Computed values

According to r²SCAN, BaPt2Si in Pmmn, #59 (using the BaCo2Si cell parameters) has a density of electronic states g(E) within roughly 0.2 eV on either side of the Fermi level of 0.351 states/eV per atom.
According to MS0, MgZn4O5 in Immm, #71 ((001)-plane biaxial strain: +2%) has a computed lowest direct band-gap energy E_dir of 1.517 eV. In experiments on Zn0.8Mg0.2O (alloy, Fm-3m), the smallest direct gap is 4.73 eV (film, abstract says band gap).